First-principles data

Q: What does HISS give for ordered In0.75Ga0.25P0.5Sb0.5 [#6]?
A: The near-Fermi-level density of states (DOS, window half-width ≈ 0.4 eV) is 0.036 states/eV per atom.

Task: estimate the r2SCAN+SOC result for substitutional Pb on the Sn site in TiPt6Sn [#123] (1 in 4).
Answer: near-Fermi-level density of states (DOS, window half-width ≈ 0.4 eV) 0.404 states/eV per atom

Task: estimate the vdW-DF3-opt2 result for CdI2-type TiTe2.
Answer: near-Fermi-level density of states (DOS, window half-width ≈ 0.4 eV) 0.538 states/eV per atom

Q: What does r2SCAN+rVV10 give for substitutional Y on the Sc site (site 2 of 4) in Sc6CoAg2 [#38] (1 in 18) (remark: doubtful: the cells may differ in a second way, such as a distortion that only some of them made, so their differences needn't come from the stated change)?
A: The near-Fermi-level density of states (DOS, window half-width ≈ 0.4 eV) is 1.240 states/eV per atom.

Task: estimate the WC result for substitutional Cl on the O site in Ti6O [#12] (1 in 4).
Answer: near-Fermi-level density of states (DOS, window half-width ≈ 0.4 eV) 0.953 states/eV per atom

Q: What does rev-vdW-DF2 give for Ti5Ge3 [P63/mcm]?
A: The near-Fermi-level density of states (DOS, window half-width ≈ 0.4 eV) is 0.777 states/eV per atom.

Q: What does r²SCAN give for a neutral Ni vacancy (site 3 of 3) in Ni5ZnAl2 [Cmmm] (32-atom cell)?
A: The near-Fermi-level density of states (DOS, window half-width ≈ 0.4 eV) is 0.445 states/eV per atom.

Q: What does r2SCAN+SOC give for substitutional Cl on the S site (site 3 of 3) in ordered TiPtS1.5Se2.5 [#6] (8.33% Cl)?
A: The near-Fermi-level density of states (DOS, window half-width ≈ 0.4 eV) is 0.341 states/eV per atom.

Q: What does r²SCAN give for fcc Co?
A: The near-Fermi-level density of states (DOS, window half-width ≈ 0.4 eV) is 0.726 states/eV per atom, the spin polarization near the Fermi level is -65.20 % and the highest spin magnetic moment among all atomic sites is 1.927 μ_B.
As measured, Co (cubic close-packed (fcc), nanocrystalline, Fm-3m) has an ordered moment of 1.8 μB (film, 21.6 nm, for Co, 300 K, SQUID magnetometry).

Task: estimate the PBEsol result for substitutional Sn on the Cu site in Pt7Cu [#225] (25% Sn) (remark: doubtful).
Answer: near-Fermi-level density of states (DOS, window half-width ≈ 0.4 eV) 1.074 states/eV per atom

Task: estimate the r2SCAN+SOC result for Y8InSn5 [#82].
Answer: near-Fermi-level density of states (DOS, window half-width ≈ 0.4 eV) 0.472 states/eV per atom

Task: estimate the HSE06 result for AuGa [#62] (remark: doubtful: it relaxed to a cell whose proportions differ from the given one's by over 8%).
Answer: near-Fermi-level density of states (DOS, window half-width ≈ 0.4 eV) 0.219 states/eV per atom

Task: estimate the PBEsol result for a neutral Ga vacancy in MoCoGa [I4mm] (27-atom cell).
Answer: near-Fermi-level density of states (DOS, window half-width ≈ 0.4 eV) 0.672 states/eV per atom and highest spin magnetic moment among all atomic sites 0.000 μ_B

Q: What does PBEsol give for a neutral In vacancy (next to 10 In and 2 Mg) in MgIn7 [#225] (32-atom cell) (remark: doubtful)?
A: The near-Fermi-level density of states (DOS, window half-width ≈ 0.4 eV) is 0.496 states/eV per atom.

Task: estimate the PBEsol result for substitutional Li on the Ga site in Ca3Mg2Ga [#12] (1 in 6).
Answer: near-Fermi-level density of states (DOS, window half-width ≈ 0.4 eV) 0.723 states/eV per atom

Q: What does r²SCAN give for a neutral C vacancy in Ti2AlC [R-3m] (28-atom cell)?
A: The near-Fermi-level density of states (DOS, window half-width ≈ 0.4 eV) is 0.524 states/eV per atom.

Q: What does HSE06 give for substitutional Pd on the Cu site (5-fold site) in LaCu2SnSb [#67] (1 in 12)?
A: The near-Fermi-level density of states (DOS, window half-width ≈ 0.4 eV) is 0.158 states/eV per atom.

Task: estimate the PBEsol result for Zr4CO [#30].
Answer: near-Fermi-level density of states (DOS, window half-width ≈ 0.4 eV) 0.746 states/eV per atom

Task: estimate the PBEsol result for Fe3CoRh4As8 [#8].
Answer: near-Fermi-level density of states (DOS, window half-width ≈ 0.4 eV) 0.449 states/eV per atom and enthalpy of mixing ΔH_mix from the Pmn21 end members CoRhAs2 and FeRhAs2 -6.445 meV atom⁻¹

Task: estimate the r²SCAN result for Cr substituting for Nb in NbW7 [P4/mmm] (1 in 4).
Answer: near-Fermi-level density of states (DOS, window half-width ≈ 0.4 eV) 0.398 states/eV per atom

Q: What does HISS give for YRh4Si2 [#136]?
A: The near-Fermi-level density of states (DOS, window half-width ≈ 0.4 eV) is 0.386 states/eV per atom.

Task: estimate the vdW-DF-cx result for substitutional Sn on the Co site in γ′-TaCo3 (1 in 24).
Answer: near-Fermi-level density of states (DOS, window half-width ≈ 0.4 eV) 0.979 states/eV per atom

Task: estimate the LAK result for ScAl2P3 [#187].
Answer: near-Fermi-level density of states (DOS, window half-width ≈ 0.4 eV) 0.133 states/eV per atom

Task: estimate the HSE06 result for Cu substituting for Co in V3Co [Pm-3n] (1 in 8).
Answer: near-Fermi-level density of states (DOS, window half-width ≈ 0.4 eV) 0.646 states/eV per atom